Calculated properties

Compound & Symmetry & System & Theory & Remark & Result & measured \\
\hline
BaLaO6Ru2 & P4/mmm & - & r²SCAN & - & calculated band gap 0.00 eV & - \\
BaGa2GeO6 & R-3 & R-3 order with 67% unlike pairs & RS-DDH & - & calculated band gap 6.30 eV & - \\
As2CsMg3PZn & Pmm2 & - & GGA-PBEsol & - & formation energy -0.57 eV per atom & - \\
O6Pb2RuTa & P4/mmm & - & PET-OMat-S (machine-learned potential) & - & volume 13.2 Å³ per atom & - \\
CoNiP2Sr & F222 & I-4m2 order & PBEsol+DMFT & - & calculated band gap 0.00 eV & - \\
BaMgOP2Sr2 & I4mm & - & HSE & - & calculated smallest direct gap 2.165 eV; hole mass (harmonic mean over directions) 0.464 m_e & - \\
ludlockite As10Fe4O22Pb & - & - & r2SCAN+rVV10 & not the ground state & longest distance from Pb to its first shell of neighbours 2.908 Å & - \\
Ag2AsS4Sc & P2/m & - & r²SCAN & - & volume 19.2 Å³ per atom & - \\
α-oxygen (O) & - & - & mBJ & doubtful & electron effective mass 3.99 electron masses & - \\
carbon ditelluride (CTe2) & Pbcn & at 0.5 GPa & PBEsol0 & - & calculated band gap 1.78 eV & - \\
wolframite-type indium niobate & - & +0.5% uniaxial strain along [010] & GGA-PBEsol & - & calculated band gap 3.22 eV & - \\
Al2As7B3Ga2 & R3m & +1.5% biaxial strain in the (0001) plane & GGA-PBEsol & - & volume 19.2 Å³ per atom & - \\
PtS8Sn3 & P-3m1 & - & N12-SX & - & electron effective mass 0.54 electron masses & - \\
K2CuAuC4 & P4/mmm & on the lattice of Rb2CuAuC4 & r²SCAN & - & mean distance to the nearest neighbour 1.905 Å; mean distance from the K site to its 8 nearest neighbours 3.242 Å & - \\
AgAl5Cu4 & P4/mmm & -2.4% uniaxial strain along [110] & r2SCAN+SOC & - & density of states within about 0.2 eV of the Fermi level 0.304 states/eV per atom & - \\
S2TlYb & P6_3/mmc & - & HSE & doubtful: two programs disagree under PBEsol; 4f levels left out & calculated band gap 1.82 eV & - \\
TaNbCo3Cu & R3m & - & HSE & doubtful: a missing or small moment may come from starting with too little spin, or none & density of states within about 0.2 eV of the Fermi level 0.424 states/eV per atom & - \\
O4RuSi & Cmmm & - & PET-OMAD-S (machine-learned potential) & - & volume 9.1 Å³ per atom & - \\
CsTlZn2P2 & P-3m1 & - & MS-B86bl & - & electron effective mass 0.31 electron masses & - \\
Ti2S3Se & P3m1 & - & r2SCAN+D3(BJ) & - & volume 19.5 Å³ per atom & - \\
BeCd2SSe2 & Imm2 & - & GGA-PBEsol & - & bulk modulus 63 GPa & - \\
Cd3S3SnTe & Amm2 & - & SCAN+rVV10 & - & calculated band gap 0.00 eV & - \\
mercuric chloride (HgCl2) & P-3m1 & - & r2SCAN+D3(BJ) & doubtful: two programs disagree under rev-vdW-DF2 & volume 25.6 Å³ per atom & HgCl2 (Pnma): volume 27.37 Å³/atom (diffraction) \\
N2NbZr & P-6m2 & - & MS-PBEl & doubtful & mean Fermi velocity 4.336 10⁵ m/s & - \\
Ge2Pb3ZnO6 & P4mm & - & HSE & - & calculated band gap 1.93 eV & - \\
Sn2YZn & P4/nmm & +1.2% uniaxial strain along [100] & GGA-PBEsol & - & volume 22.5 Å³ per atom & - \\
GeSb4STe6 & P-3m1 & - & rev-vdW-DF2 & doubtful: the gap is so narrow that the bands may be crossed or inverted & calculated smallest direct gap 0.176 eV & - \\
AuBaGaZn2 & I4mm & - & r2SCAN+rVV10 & - & calculated band gap 0.00 eV & - \\
HfO6SiZr & I4mm & - & MS-B86bl & - & hole mass (harmonic mean over directions) 1.037 m_e & - \\
χ-Co3W & - & spins alternating (0001) planes & TM & - & magnetic moment 0.00 μB per atom & - \\
ordered CdSn0.5Ge0.5PSb & C2 & - & vdW-DF-C09 & - & calculated band gap 0.00 eV & - \\
CrIBr2 & C2 & spins ferromagnetic & HSE & - & magnetic moment 0.75 μB per atom & - \\